Computed values

Crystal	Space group	Case	Method	Remark	Result	lab value
InAlO3	R3c	-1.5% biaxial strain in the (0001) plane	DFT-r2SCAN	-	hole eff. mass (directional harmonic avg.) 2.197 m0; E(ε) − E(0) 7.324 meV atom⁻¹; average in-plane normal stress (+ tensile, − compressive) -7.835 GPa	-
SnCdO2	#31	under uniaxial strain of +1.5% in the [010] direction, other dimensions fixed	SCAN	-	computed energy gap 0.44 eV	-
YTeF	P63/mmc	+2.4% uniaxial strain along [11-20]	DFT-r2SCAN	-	computed energy gap 0.82 eV	-
SnTe2	P63mc	+3% uniaxial strain along [0001]	DFT (LDA)	-	DOS within ~0.2 eV of EF 0.529 states/eV per atom	-
Al3Ga3P4N2	#156	-	DFT-HSE06	-	average volume per atom 16.9 Å3/atom	-
Hf4Al3	P6/mmm	+4.5% biaxial strain in the (0001) plane	DFT-r2SCAN	-	unit cell dimension a 5.565 Å; cell parameter along the c axis 5.284 Å; mass per unit volume 9.315 g/cm^3; mean NN distance 2.806 Å; shortest Hf–neighbor distance in the first coordination shell 2.555 Å; first-shell Hf bond distance (max.) 3.457 Å	unstrained Hf4Al3 (P6/mmm): a = 5.334, c = 5.429 Å (powder), density = 9.844 g/cm³ (X-ray)
C4H7BrINO2	#9	-	DFT-PBEsol	-	hole eff. mass (directional harmonic avg.) 3.608 m0	-
B3N2P	#42	-	r2SCAN+D3(BJ)	-	average volume per atom 11.5 Å3/atom	-
ordered Si1.5Ge0.5C	#36	uniaxial strain ∥ [100]: -0.5%	GLLB-SC	-	average electron effective mass 0.32 m0	-
rock-salt gallium nitride	-	biaxially strained by -1.5% in the (110) plane	PET-OMat-S (machine-learned potential)	-	E(ε) − E(0) 6.798 meV atom⁻¹; average in-plane normal stress (+ tensile, − compressive) -7.543 GPa	-
ZrMnY2S6	#146	-	DFT-HSE06	-	magnetic moment 0.50 μB/atom	-
GaCo4Mn3	#139	-	DFT-PBEsol	-	average volume per atom 11.1 Å3/atom	-
Be2KBO3F2	#155	-	DFT-r2SCAN	-	average volume per atom 11.6 Å3/atom	volume = 11.78 Å³/atom (diffraction)
Co4Ge	C2/c	no spin	HISS	-	computed energy gap 0.00 eV	-
Al6NbZr	#38	-	DFT-HSE06	-	DOS within ~0.4 eV of EF 0.433 states/eV per atom	-
Al5PtAgRh	#156	-	MS-PBEl	-	average volume per atom 15.9 Å3/atom	-
monoclinic tungsten trioxide	#14	biaxially strained by +1% in the (010) plane	SevenNet-l3i5 (machine-learned potential)	doubtful	average volume per atom 14.6 Å3/atom	unstrained WO3 (P21/c): volume = 13.24 Å³/atom (diffraction)
Ag3PdSr4	#166	-	DFT-PBEsol	-	average volume per atom 27.2 Å3/atom	-
Co5CuP	P4/mmm	-	SevenNet-l3i5 (machine-learned potential)	-	bulk modulus 152 GPa	-
zircon-type gadolinium vanadate	-	uniaxial strain ∥ [110]: +1.5%	DFT-r2SCAN	doubtful	hole eff. mass (directional harmonic avg.) 7.548 m0	-
U2Ru2Ga	P4/mbm	-	DFT-PBEsol	without LO-TO splitting	maximum zone-center phonon frequency (no LO-TO splitting) 182 cm^-1	-
gamma-magnesium hydride	#60	under uniaxial strain of +1.6% in the [010] direction, other dimensions fixed	DFT-HSE06	-	mean NN distance 1.915 Å; shortest H–neighbor distance in the first coordination shell 1.915 Å; first-shell H bond distance (max.) 2.004 Å	-
LuCa2SbO6	#12	-	AM05	doubtful	hole eff. mass (directional harmonic avg.) 1.711 m0	-
SrFeSn2Ge	I4mm	-	PET-OMat-S (machine-learned potential)	-	polycrystalline shear modulus in the Voigt-Reuss-Hill approximation 27.20 GPa; Young's modulus E in the Hill approximation 70.52 GPa; second-order elastic constant C11 104.5 GPa; second-order elastic constant C12 26.91 GPa; second-order elastic constant C13 39.81 GPa; second-order elastic constant C33 97.07 GPa	-
D03-ordered triiron aluminide	-	uniaxial strain ∥ [111]: -3.6%	DFT-r2SCAN	doubtful	average volume per atom 11.9 Å3/atom	-
Ag3ZnCu2Gd6	#107	-	DFT-r2SCAN	-	bulk modulus 67 GPa	-
Fe3PtNi12	P4/mmm	-	PET-OMat-S (machine-learned potential)	-	second-order elastic constant C44 126.5 GPa; Poisson's ratio (Hill) 0.284; polycrystalline longitudinal sound velocity 5.575 km s⁻¹; polycrystalline transverse sound velocity 3.062 km s⁻¹; ΘD (elastic) 452.9 K	-
GaIn2BAs4	#121	-	DFT-r2SCAN	-	polycrystalline shear modulus in the Voigt-Reuss-Hill approximation 42.83 GPa; Young's modulus E in the Hill approximation 107.5 GPa; second-order elastic constant C11 110.1 GPa; second-order elastic constant C12 50.79 GPa; second-order elastic constant C13 53.72 GPa	-
Sn3S4Te2	P3m1	-1% biaxial strain in the (0001) plane	HSE06+D3(BJ)	-	DOS within ~0.2 eV of EF 0.172 states/eV per atom	-
IrTiSi	#62	under 5 GPa	PBEsol+DMFT	-	largest paramagnetic-state d-shell local moment at long times 0.161 Bohr magnetons; largest instantaneous d-shell magnetic moment 1.603 Bohr magnetons; m*/m_band 1.136	-
Ga2In2PSb3	#156	under 2 GPa	r2SCAN0	doubtful	computed energy gap 0.47 eV	-
AlIn5P6	#6	-	DFT-PBEsol	-	computed Eg (direct) 0.889 eV	-